Calculated properties

the calcium silver tin selenide CaAg2SnSe4 (I222) was studied in r2SCAN and r2SCAN+rVV10, where its static dielectric constant equals 15.2. the rubidium lithium selenide RbLiSe (P4/nmm) was studied in r2SCAN and r2SCAN+rVV10, where its static dielectric constant equals 7.6. Within r²SCAN, Ca2ScTaO6 (P21/c) is found to have a static dielectric constant of 30.0. the manganese chromium oxide Mn3CrO8 (P63mc) was studied in r2SCAN+U and HSE06, where its static dielectric constant equals 19.7. TaVO4 (P2/c) was studied in r2SCAN+U and HSE06, where its static dielectric constant equals 21.8. Within r2SCAN+U and HSE06, the strontium cobalt vanadium oxide SrCo2V2O8 (I41cd) is found to have a static dielectric constant of 12.7. MoO2Cl2·H2O (Pmn21) was studied in r2SCAN and r2SCAN+rVV10, where its static dielectric constant equals 6.2. Within r²SCAN, ZnAlAsS (R3m) is found to have a static dielectric constant of 9.8. Within r2SCAN and r2SCAN+rVV10, RbBa4Sb3O (I4/mcm) is found to have a static dielectric constant of 14.6. Within r²SCAN, GeO2 (C2) is found to have a static dielectric constant of 4.9. As measured, GeO2 (P42/mnm) has a static permittivity of 14.5 (single crystal, in the basal plane, infrared reflectance). Within r²SCAN, Cs2LiY(BH4)6 (Fm-3) is found to have a static dielectric constant of 11.0. AuAsTe (Pca21) was studied in r2SCAN and r2SCAN+rVV10, where its static dielectric constant equals 20.2.